[r2SCAN+D4] Gd3Ga5O12 garnet: volume = 11.8 Å³/atom; vs expt.: volume 11.87 Å³/atom (diffraction)